First-principles data

When CoPd (space group Cmcm) is calculated with DFT (r2SCAN), the maximum local moment m_max is 2.20 Bohr magnetons, the magnetization is 1.06 T, the magnitude of the spin polarisation of the Fermi-level density of states is 60 % and the ferromagnetic stabilization energy relative to the lowest competing magnetic order is 57 meV per magnetic atom. In experiments on CoPd (phase not stated), the saturation moment per atom is 1.16 μB. In experiments on CoPd (phase not stated), the ordered moment is 2 μB (for Co, neutron diffraction).
We ran r2SCAN+rVV10 on K2(BF4)F2 (space group Cm) (remark: the magnetic order is undecided) and found that its maximum local moment m_max is 0.48 Bohr magnetons, its magnetization is 0.00 T and its ferromagnetic stabilization energy relative to the lowest competing magnetic order is 0.0 meV per magnetic atom.
When MgW2O6 (space group Pmn21) is calculated with r2SCAN+U+rVV10, the maximum local moment m_max is 0.40 Bohr magnetons and the magnetization is 0.00 T.
We ran r2SCAN+rVV10 on Gd7Pt2Te2 (space group Imm2) (remark: the magnetic order is undecided) and found that its maximum local moment m_max is 7.49 Bohr magnetons, its magnetization is 0.00 T, its magnitude of the spin polarisation of the Fermi-level density of states is 0.00 % and its ferromagnetic stabilization energy relative to the lowest competing magnetic order is -3 meV per magnetic atom.
When Nb3MoO8 (space group Cm) is calculated with r2SCAN+U+rVV10, the maximum local moment m_max is 1.58 Bohr magnetons, the magnetization is 0.00 T and the ferromagnetic stabilization energy relative to the lowest competing magnetic order is -41 meV per magnetic atom.
We ran DFT (r2SCAN) on Hf24VGe15 (space group Imm2) and found that its maximum local moment m_max is 1.41 Bohr magnetons, its magnetization is 0.02 T, its magnitude of the spin polarisation of the Fermi-level density of states is 0.00 % and its ferromagnetic stabilization energy relative to the lowest competing magnetic order is 5 meV per magnetic atom.
We ran DFT (r2SCAN) on ZrFe3 (space group P63/mmc) and found that its maximum local moment m_max is 2.67 Bohr magnetons, its magnetization is 1.23 T, its magnitude of the spin polarisation of the Fermi-level density of states is 2 % and its ferromagnetic stabilization energy relative to the lowest competing magnetic order is 79 meV per magnetic atom.
We ran DFT (r2SCAN) on HfNi6Si4 (space group R-3m) (remark: the magnetic order is undecided) and found that its maximum local moment m_max is 0.19 Bohr magnetons, its magnetization is 0.11 T, its magnitude of the spin polarisation of the Fermi-level density of states is 5 % and its ferromagnetic stabilization energy relative to the lowest competing magnetic order is 0.0 meV per magnetic atom.
We ran r2SCAN+rVV10 on GdBiS3 (space group Pnma) (remark: the magnetic order is undecided) and found that its maximum local moment m_max is 6.98 Bohr magnetons, its magnetization is 0.00 T and its ferromagnetic stabilization energy relative to the lowest competing magnetic order is 0.0 meV per magnetic atom.
When Rb8Li8Mg7RuO16 (space group Cm) is calculated with HSEsol, the maximum local moment m_max is 2.11 Bohr magnetons, the magnetization is 0.00 T and the ferromagnetic stabilization energy relative to the lowest competing magnetic order is -2 meV per magnetic atom.
We ran r2SCAN+rVV10 on La6Sn3O2 (space group Cmmm) (remark: the magnetic order is undecided) and found that its maximum local moment m_max is 0.13 Bohr magnetons, its magnetization is 0.10 T and its magnitude of the spin polarisation of the Fermi-level density of states is 33 %.
We ran DFT (r2SCAN) on τ-boride Zr2Co21B6 (remark: the magnetic order is undecided) and found that its maximum local moment m_max is 2.14 Bohr magnetons, its magnetization is 1.10 T and its magnitude of the spin polarisation of the Fermi-level density of states is 61 %.
When Ca3PdV4(PO4)8 (space group C2/m) is calculated with r2SCAN+U (remark: the magnetic order is undecided), the maximum local moment m_max is 1.40 Bohr magnetons, the magnetization is 0.04 T and the ferromagnetic stabilization energy relative to the lowest competing magnetic order is -9 meV per magnetic atom.
When Fe2Pd (space group Fd-3m) is calculated with DFT (r2SCAN), the maximum local moment m_max is 2.91 Bohr magnetons, the magnetization is 1.77 T, the magnitude of the spin polarisation of the Fermi-level density of states is 53 % and the ferromagnetic stabilization energy relative to the lowest competing magnetic order is 184 meV per magnetic atom.
When ErCoSn (space group Pnma) is calculated with DFT (r2SCAN) (remark: 4f moments left out), the maximum local moment m_max is 1.57 Bohr magnetons, the magnetization is 0.00 T, the magnitude of the spin polarisation of the Fermi-level density of states is 0.00 % and the ferromagnetic stabilization energy relative to the lowest competing magnetic order is -63 meV per magnetic atom.
We ran r2SCAN+U+rVV10 on beta-Cu2V2O7 and found that its maximum local moment m_max is 0.72 Bohr magnetons, its magnetization is 0.00 T and its ferromagnetic stabilization energy relative to the lowest competing magnetic order is -7 meV per magnetic atom. As measured, Cu2V2O7 (Fdd2) has an ordered moment of 0.93 μB (for Cu, neutron diffraction).
We ran r2SCANh on Sr20Au7SbO32 (space group I-42m) (remark: the magnetic order is undecided) and found that its maximum local moment m_max is 0.19 Bohr magnetons and its magnetization is 0.03 T.
When Sr7Cu8MnO16 (space group I-4m2) is calculated with r2SCAN+U (remark: the magnetic order is undecided), the maximum local moment m_max is 4.40 Bohr magnetons, the magnetization is 0.14 T and the ferromagnetic stabilization energy relative to the lowest competing magnetic order is 1 meV per magnetic atom.
We ran DFT (r2SCAN) on Nb2Zn17 (space group R-3m) and found that its maximum local moment m_max is 0.56 Bohr magnetons, its magnetization is 0.00 T, its magnitude of the spin polarisation of the Fermi-level density of states is 0.00 % and its ferromagnetic stabilization energy relative to the lowest competing magnetic order is -5.6 meV per magnetic atom.
We ran DFT (r2SCAN) on Hf2Mn (space group Fd-3m) and found that its maximum local moment m_max is 3.02 Bohr magnetons, its magnetization is 0.00 T, its magnitude of the spin polarisation of the Fermi-level density of states is 0.00 % and its ferromagnetic stabilization energy relative to the lowest competing magnetic order is -119 meV per magnetic atom.
When Heusler Fe2MnSi is calculated with DFT (r2SCAN), the maximum local moment m_max is 2.76 Bohr magnetons, the magnetization is 0.00 T, the magnitude of the spin polarisation of the Fermi-level density of states is 0.00 % and the ferromagnetic stabilization energy relative to the lowest competing magnetic order is -50 meV per magnetic atom. In the lab, it shows a saturation moment per atom of 0.4625 μB (2 K, spontaneous magnetization).
When Mn16GeSi15O48 (space group P1) is calculated with r2SCAN+U, the maximum local moment m_max is 4.23 Bohr magnetons, the magnetization is 0.00 T and the ferromagnetic stabilization energy relative to the lowest competing magnetic order is -15 meV per magnetic atom.
When ScMn6Ga2Ge4 (space group P-6m2) is calculated with DFT (r2SCAN), the maximum local moment m_max is 3.23 Bohr magnetons, the magnetization is 0.00 T, the magnitude of the spin polarisation of the Fermi-level density of states is 0.00 % and the ferromagnetic stabilization energy relative to the lowest competing magnetic order is -14 meV per magnetic atom.
We ran DFT (r2SCAN) on VRhAs (space group Pnma) and found that its maximum local moment m_max is 1.98 Bohr magnetons, its magnetization is 0.00 T and its ferromagnetic stabilization energy relative to the lowest competing magnetic order is -179 meV per magnetic atom.